Computed values

formula	symmetry	case	method	remark	result	measured
ZnTc2Si2	I4/mmm, No. 139	-	anisotropic Eliashberg theory in r²SCAN	-	anisotropic Eliashberg Tc (r2SCAN) 1.4 K	-
HgTlLiO3	C2/m, No. 12	-	DFT-r2SCAN	-	average volume per atom 13.3 A^3/atom	-
BeNaF3	P21, No. 4	-	r²SCAN+rVV10	-	calculated Eg^dir 8.15 eV	-
Ni2CaAs2	I4/mmm, No. 139	-	phonons alone in PBEsol, at 300 K	-	electron mean free path at 300 K 5.4 nm	-
KBiS2	P21/c	-	r²SCAN+rVV10	-	calculated Eg^dir 1.82 eV	KBiS2 (alloy, Fm-3m): band gap 1.23 eV (diffuse reflectance)
CuGaCl4	P-42c	-	r²SCAN+rVV10	-	density ρ 3.23 g/cm^3; formation energy with respect to competing phases -34 meV per atom; E_coh 3.22 eV/atom	-
CaLaMg2	P4/mmm	-	DFT-r2SCAN	the magnetic order is undecided	net magnetization 0.10 μB per atom	-
PON	Pnma, No. 62	-	DFT-PBEsol	without LO-TO splitting	highest phonon wavenumber at q = 0 (without LO–TO splitting) 1512 cm⁻¹	-
InTeCl	C2/m, No. 12	-	DFT-HSE06	-	calculated Eg^dir 1.98 eV	-
CuCsF4	I4/mcm, No. 140	-	DFT-HSE06	-	calculated band gap 4.11 eV	-
SnC2O4	C2/c, No. 15	-	DFT-HSE06	-	calculated band gap 3.82 eV	-
TlLiSe	P4/nmm, No. 129	-	DFT-r2SCAN	-	average volume per atom 24.4 A^3/atom	-
TaDyN2	P63/mmc, No. 194	-	DFT-r2SCAN	4f moments left out	net magnetization 0.00 μB per atom	-
Cr3Si-type OsNb3	-	-	DFT-r2SCAN	-	ρ(300 K) for 8 nm × 8 nm wire from r2SCAN 33.3 μΩ-cm	-
Ti2Co3Li4O9	C2/m, No. 12	-	r²SCAN+U	-	formation energy from the elements -2.30 eV/atom	-
MoLi4O5	P-1, No. 2	-	r²SCAN+U	-	net magnetization 0.00 μB per atom	-
AuAgK2Te2	P2/m, No. 10	-	r²SCAN+rVV10	-	εs 9.4	-
Zr3Mg2S6	C2/m, No. 12	-	DFT-r2SCAN	-	density ρ 4.05 g/cm^3; E_coh 5.16 eV/atom; total density of states (TDOS) at EF 0.398 per eV per atom	-
Heusler InAg2Li	-	-	DFT-r2SCAN	-	formation energy from the elements -0.22 eV/atom	-
LaAgCdAs2	P3m1	-	HSE06 with spin-orbit coupling	-	difference between the direct and fundamental band gaps (HSE06+SOC) 0.02 eV; HSE06 band gap reduction due to spin-orbit coupling 0.10 eV	-
La2AsO4N3	C2/m, No. 12	-	r²SCAN+rVV10	-	frequency of the lowest-lying optical mode -68 cm⁻¹; highest zone-centre phonon wavenumber with the longitudinal-optical (LO) correction 2236 cm⁻¹	-
Co2CaB2	I4/mmm, No. 139	pH: 7	a Pourbaix diagram (r²SCAN, with tabulated energies of ions and oxides)	-	Gibbs free energy relative to the stable Pourbaix phases at 1.23 V and pH 7 4.99 eV/atom; dissolved plus gaseous atom fraction on an O- and H-free basis (pH = 7, E = 1.23 V) 60 %; PBR based on oxygen-containing solid products (pH 7, 1.23 V) 1.0	-
Ti2B2H	R-3m, No. 166	spin-unpolarized	DFT-r2SCAN	-	formation energy from the elements -0.82 eV/atom	-
RhScPr2O6	Pmc21, No. 26	-	DFT-r2SCAN	-	ion-clamped dielectric constant 6.52; frequency of the lowest-lying optical mode 63 cm⁻¹; highest zone-centre phonon wavenumber with the longitudinal-optical (LO) correction 687 cm⁻¹; largest principal refractive index 2.67; largest principal Born effective charge of Sc 4.93 e	-